Simulation summary

Formula & Symmetry & System & Method & Remark & Result & expt. \\
\hline
rhombohedral Ba$_2$Pd$_3$Tl & R$\bar{3}$m & - & r²SCAN & - & volume 24 Å³/atom & - \\
Si_(1−x)Ge_x (x = 5%) doped with 10^16.1 cm⁻³ In and grown at 700 °C & - & - & VASP (PBEsol) & in holes, at the solubility limit & log10 of the doping limit per cm³ 16.31 & - \\
rhombohedral Ca$_3$Ni$_7$In$_2$ & R3m & - & r²SCAN & - & energy of formation -0.2 eV/atom & - \\
Pd(100)|MgO|NiO|MgO at +1.7% strain & - & - & our DFT code (PBE) & - & work function 3.33 eV; ordering energy 164 meV; film's stress -12.6 N/m; work of separation 0.880 J/m² & - \\
Ni3RhAs3Te2 & R3m & - & r²SCAN & - & energy of formation -0.3 eV/atom & - \\
CoSn-type NiIn & - & - & r²SCAN & - & net moment 0.0 μB/atom & - \\
monoclinic CsBO$_2$ & C2 & - & r2SCAN+rVV10 & - & volume 20 Å³/atom & CsBO2 (R-3c): volume = 18.71 Å³/atom (diffraction) \\
B-doped diamond (C) with a dopant concentration of 10^17.5 cm⁻³, annealed at 600 °C after growth at 800 °C and a hydrogen pressure of 10^−1 bar & - & - & HSE06 (33% exact exchange in cubic BN) defect energies in mass action & hydrogen from H2 or its compound with the anion, whichever gives it the lower chemical potential; in holes, at the solubility limit & log10 of the doping limit per cm³ 15.54 & - \\
CeThN2 & R-3m & (10-17) surface & GGA-PBE & - & surface energy 1.3 J/m2 & - \\
SnSe:Na,Pb ([Na] = 10^18.63 cm⁻³, [Pb] = 10^19.4 cm⁻³) grown at 300 °C with anion share 1 & - & - & VASP (PBEsol with hybrid band edges) & an upper limit & log10 of the compensating charge per cm³ 12 & - \\
Th2PtSnGe2 & Imm2 & - & r2SCAN+rVV10 & - & net moment 0.0 μB/atom & - \\
tetragonal NdRhGe$_3$ & I4mm & - & r²SCAN & - & energy of formation -0.7 eV/atom & - \\
CdAs2O6 & P-31m & - & r2SCAN+rVV10 & - & density-of-states mass of the electrons 0.29 mₑ; electron mass in the lightest direction 0.28 mₑ; electron mass in the heaviest direction 0.34 mₑ; electrons' distance to the next band at their edge 2.94 eV; density-of-states mass of the holes 7.30 mₑ; hole mass in the lightest direction 1.50 mₑ & - \\
Ir3Pt/Ru/Pd(111) at +1% strain & - & - & VASP (RPBE) & - & lowest exchange energy with the second layer -0.01 eV; height of OH above the scaling line -0.06 eV; overpotential of oxygen reduction 1.18 V; dissolution potential 1.28 V & - \\
orthorhombic CaLuInO$_4$ & Imma & - & r²SCAN & - & volume 15 Å³/atom & - \\
W2SCl2 & Cmcm & interstitial H & the study of a defect (r2SCAN+rVV10, against HSE06's band edges) & - & defect's formation energy in mid-gap, under the growth that favours it 1.67 eV; formation energy of interstitial H⁺ at the valence-band top 1.63 eV & - \\
orthorhombic SnIF & Pnma & - & HSE & - & computed band gap 3.4 eV & - \\
cubic Ag$_2$BeCl$_4$ & Fd$\bar{3}$m & - & PBE0 & - & computed least direct gap 4.60 eV; density 4.11 g/cm³ & - \\
InP:Zn (N_Zn = 1.2×10¹⁵ cm⁻³, ε = +0.56%) & - & - & VASP (r2SCAN) & the next with an even envelope & splitting to the next level 26.0 meV & - \\
Rh on 3-plane Si on GaP(110) & - & - & GGA-PBEsol & - & log10 of the density of mid-gap states 13.33 per eV and cm²; work of separation 2.82 J/m² & - \\
orthorhombic LaYNi$_3$ & Cmc2$_1$ & - & r²SCAN & - & density 7.39 g/cm³; energy above competing phases 32 meV/atom; cohesive energy 4.70 eV/atom; states at Fermi level 0.63 per eV per atom & - \\
ScPSe & P4/nmm & (001) surface & r2SCAN+rVV10 & - & work function 6.2 eV & - \\
tetragonal NaHf$_4$Ru$_3$Au$_2$ & P4/mmm & - & r²SCAN & - & net moment 0.0 μB/atom & - \\
PrNiH3 & Cmcm & compare: mixture & RPBE & 4f levels left out & volume in RPBE 11.07 Å³ per atom; formation energy in RPBE -0.341 eV per atom & - \\